CuIrS2 [C2/m] was studied in BLYP, where its theoretical smallest direct gap equals 0.797 eV. Within HSE06 hybrid DFT, the RbK2Bi(11-20) surface [P-6m2] (9.3 Å thick film) (remark: doubtful: the gap is so narrow that the bands may be crossed or inverted) is found to have a theoretical smallest direct gap of 0.058 eV. The (010) surface of LiAlSe2 [Pna21] (16.5 Å film) was studied in revTPSS, where its theoretical smallest direct gap equals 3.298 eV. As measured, bulk LiAlSe2 (Pna21) has a band gap of 3.6 eV (powder, optical band gap). Within BEEF-vdW, the (11-20) surface of RbCaCl3 [R3c] (7.5 Å film) is found to have a theoretical smallest direct gap of 4.640 eV. SnPt3S4Se4 [Cm] was studied in HSE06+D3(BJ), where its theoretical smallest direct gap equals 0.913 eV. CaOCl [C2/m] was studied in HSE06+D3, where its theoretical smallest direct gap equals 5.424 eV and its hole mass (harmonic mean over directions) equals 2.290 m_e. Within r²SCAN+D3(BJ)-ATM, the SrSnS2(100) surface [P21/m] (8.4 Å thick film) is found to have a theoretical smallest direct gap of 1.702 eV. the Zn2Ge3O8(100) surface [C2/m] (14.4 Å thick film) was studied in HSE06 hybrid DFT, where its theoretical smallest direct gap equals 4.454 eV. The (11-20) surface of CdAl4Sb4S [R3m] (8.7 Å film) was studied in WC, where its theoretical smallest direct gap equals 1.294 eV. Within LAK, a 2D slab of CdAt2 [R-3m] (3L) is found to have a theoretical smallest direct gap of 1.952 eV. Within HSE06 hybrid DFT, indium(III) phosphate [I-4] is found to have a theoretical smallest direct gap of 5.673 eV. The (11-20) surface of CaZrNi2Sb2 [R3m] (4.3 Å film) was studied in HSE06 hybrid DFT, where its theoretical smallest direct gap equals 1.095 eV. the BeCdSn2As4(100) surface [I-4] (11.6 Å thick film) was studied in r²SCAN+rVV10, where its theoretical smallest direct gap equals 0.878 eV. the InGa3N2As2(010) surface [Cm] (5.4 Å thick film) was studied in HSE06 hybrid DFT, where its theoretical smallest direct gap equals 1.322 eV. Within r2SCAN meta-GGA, the Sr4HgPb2(0001) surface [R-3m] (9.2 Å thick film) is found to have a theoretical smallest direct gap of 0.751 eV. Within rVV10, CdHgAsBr [Pmma] is found to have a theoretical smallest direct gap of 0.801 eV. Within HISS, the (010) surface of Sc3InGaN5 [Imm2] (4.5 Å film) is found to have a theoretical smallest direct gap of 2.831 eV. Within r²SCAN+rVV10+SOC, the (110) surface of Cs2RbGaF6 [Fm-3m] (6.5 Å film) is found to have a theoretical smallest direct gap of 5.879 eV. The (110) surface of FrInO2 [I-42d] (20.2 Å film) was studied in DFT (PBEsol), where its theoretical smallest direct gap equals 1.253 eV. the Cs2LiIrBr6(11-20) surface [P-3m1] (11.2 Å thick film) was studied in HSE06 hybrid DFT, where its theoretical smallest direct gap equals 2.896 eV. The (110) surface of La2OSe2 [Cmc21] (8.0 Å film) was studied in HISS, where its theoretical smallest direct gap equals 3.381 eV. Pb4SnSe4Te [Cm] was studied in SG4, where its theoretical smallest direct gap equals 0.168 eV. When Pb4SnSe4Te (alloy, Fm-3m) is measured, the band gap is 0.14 eV (300 K, handbook value). the calcium nitride fluoride(001) surface [Fd-3m] (4.9 Å thick film) was studied in N12, where its theoretical smallest direct gap equals 1.129 eV. Within HSE06 hybrid DFT, YAgSnTe3 [P21/m] is found to have a theoretical smallest direct gap of 1.616 eV. YAgS2 [C2] was studied in HISS, where its theoretical smallest direct gap equals 3.746 eV. InAlAs2 [P3m1] was studied in GLLB-SC, where its theoretical smallest direct gap equals 1.322 eV. the Mg2HgZnS4(100) surface [I-42m] (8.5 Å thick film) was studied in WC, where its theoretical smallest direct gap equals 1.752 eV. the MgCdZnSe3(11-20) surface [P3m1] (4.2 Å thick film) was studied in HSE06 hybrid DFT, where its theoretical smallest direct gap equals 3.354 eV. Sn2GeSe3 [P3m1] was studied in WC, where its theoretical smallest direct gap equals 0.498 eV. the Cu2CdSiS3Se(010) surface [Cm] (7.7 Å thick film) was studied in DFT-LDA, where its theoretical smallest direct gap equals 1.343 eV. In3Ga2AsSb4 [Cm] was studied in HSE06 hybrid DFT, where its theoretical smallest direct gap equals 0.307 eV and its hole mass (harmonic mean over directions) equals 0.053 m_e. The (100) surface of CaAgAsO4 [I-4] (8.4 Å film) was studied in HSE06 hybrid DFT, where its theoretical smallest direct gap equals 3.502 eV.